Simulation summary

With HSE06, we obtain for Pt5S5O3 (space group Cm, monoclinic) a calculated band-gap energy of 0.91 eV.
Calculations on Ca3SiO (space group Imma, orthorhombic) (ε_[010] = -1%, uniaxial) with HSE06 yield a calculated band-gap energy of 0.53 eV. As measured, unstrained Ca3SiO (Imma) has a band gap of 0.87 eV (powder, diffuse reflectance).
Calculations on RhFe7 (space group Fm-3m) with r2SCAN-L (remark: doubtful: it includes the strain energy of another functional's geometry) yield a ΔHf of 0.10 eV per atom.
Calculations on Cu2HgSnSSe3 (space group Amm2) with PET-OMat-S (machine-learned potential) yield a transverse elastic wave velocity in the polycrystal of 1.680 km s⁻¹ and an elastic-constant Debye temperature TD of 193.0 K.
With SevenNet-l3i5 (machine-learned potential), we obtain for Rb2PbSe2O8 (space group R-3m) (remark: without LO-TO splitting) a highest Γ-point phonon frequency of 853 cm^-1.
With r2SCAN, we obtain for GaAlO3 (space group Pnma) a median photon energy of the optical transitions of 11.46 eV.
With HSE06, we obtain for Na2AuGaF6 (space group C2/m, monoclinic) a shortest Na–X distance (X in the first shell) of 2.267 Å and a distance from Na to its farthest first-shell neighbor of 2.451 Å.
Calculations on Ta2VPd12 (space group I4/m, tetragonal) with r2SCAN yield a density of states within about 0.4 eV of the Fermi energy of 0.793 states/eV per atom.
Calculations on AuAlS2 (space group P42/m) with PBEsol (remark: doubtful: it relaxed to a cell whose proportions differ from the given one's by over 8%) yield a bulk elastic modulus of 13 GPa.
With HSE06, we obtain for Ga5AlN3As3 (space group P3m1, trigonal) a calculated band-gap energy of 0.00 eV.
Calculations on LiGaC (space group P63/mmc) with r2SCAN yield a directional harmonic mean hole mass ⟨1/mh*⟩⁻¹ of 0.338 m0.
With rSCAN, we obtain for TlGeP (space group P3m1, trigonal) a ΔHf of 0.12 eV per atom.
With HSE06, we obtain for B4NAsSb2 (space group P3m1, trigonal) a calculated band-gap energy of 0.00 eV.
Calculations on WMo2O8 (space group C2/m, monoclinic) with HSE06 yield a calculated band-gap energy of 0.00 eV.
Calculations on AlB4Sb5 (space group Imm2, orthorhombic) with r2SCAN (remark: doubtful: the gap is so narrow that the bands may be inverted) yield an average electron effective mass of 0.30 m0.
Calculations on HgMg5Se4Te2 (space group P3m1, trigonal) with HSE06 yield a ΔHf of -1.10 eV per atom.
With HSE12, we obtain for Zn5HgSe3Te3 (space group P3m1, trigonal) (P = 1.5 GPa) a calculated Eg^dir of 1.589 eV and a median photon energy of the optical transitions of 5.918 eV.
With MACE-MPA-0 (machine-learned potential), we obtain for UNiSb (space group P63/mmc) a lowest zone-center optical phonon frequency (negative if imaginary) of -37.11 cm^-1.
With MS1, we obtain for ScMnSe3 (space group Pnma, orthorhombic) (remark: doubtful: it includes the strain energy of another functional's geometry) a ΔHf of -1.14 eV per atom.
Calculations on C8H8N2Se2 (space group C2/c) (at 3 GPa) with rVV10 yield an average electron effective mass of 0.91 m0.
Calculations on tetragonal lead(II) titanate with HSE06 yield a unit cell dimension a of 3.807 Å, a lattice constant c of 4.687 Å, a calculated density of 7.406 g/cc, a nearest-neighbor distance averaged over all atoms of 1.966 Å, a shortest O–X distance (X in the first shell) of 1.715 Å and a distance from O to its farthest first-shell neighbor of 1.974 Å. When it is measured, a = 3.896, c = 4.136 Å (tetragonal perovskite type) and the density is 7.9 g/cm³ (single crystal).
Calculations on Sr2LuBiO6 (space group C2/m, monoclinic) with PBEsol (remark: doubtful) yield a directional harmonic mean hole mass ⟨1/mh*⟩⁻¹ of 1.315 m0.
With LDA, we obtain for Zr3NbAl2C2 (space group P3m1, trigonal) (remark: doubtful: it includes the strain energy of another functional's geometry) a ΔHf of -0.67 eV per atom.
Calculations on ZrPt6Cu (space group P4/mmm, tetragonal) (P = 16 GPa) with r2SCAN yield an average volume per atom of 14.5 A^3/atom.
Calculations on FeOI (space group P2/c, monoclinic) with r2SCAN+rVV10 yield a ΔHf of -1.17 eV per atom.
With SOGGA, we obtain for PrAgO3 (space group R-3c, rhombohedral) (remark: doubtful: the cells may be in different spin or electronic states, so their differences needn't come from the stated change) an average volume per atom of 13.2 A^3/atom.
With rVV10, we obtain for Pb4H6Cl10Si4 (space group P-1, triclinic) (ε_[100] = -2.4%, uniaxial) (remark: doubtful) a directional harmonic mean hole mass ⟨1/mh*⟩⁻¹ of 4.305 m0.
Calculations on Sc2YAlN4 (space group P4mm) with PBEsol yield an average volume per atom of 11.6 A^3/atom.
With MACE-MPA-0 (machine-learned potential), we obtain for Ti3V2C3N2 (space group I4/mmm, tetragonal) (remark: without LO-TO splitting) a highest Γ-point phonon frequency of 622 cm^-1.
With SevenNet-0 (machine-learned potential), we obtain for RuAl2B2 (space group P4/mbm, tetragonal) a lowest zone-center optical phonon frequency (negative if imaginary) of 150.3 cm^-1.
With r2SCAN, we obtain for MnFe2PtNi2 (space group P4mm, tetragonal) (remark: doubtful: it includes the strain energy of another functional's geometry) a ΔHf of -0.19 eV per atom.
Calculations on Ag2CuPO4 (space group P1, triclinic) (ε_[001] = -0.8%, uniaxial) with SevenNet-l3i5 (machine-learned potential) yield an average volume per atom of 13.4 A^3/atom.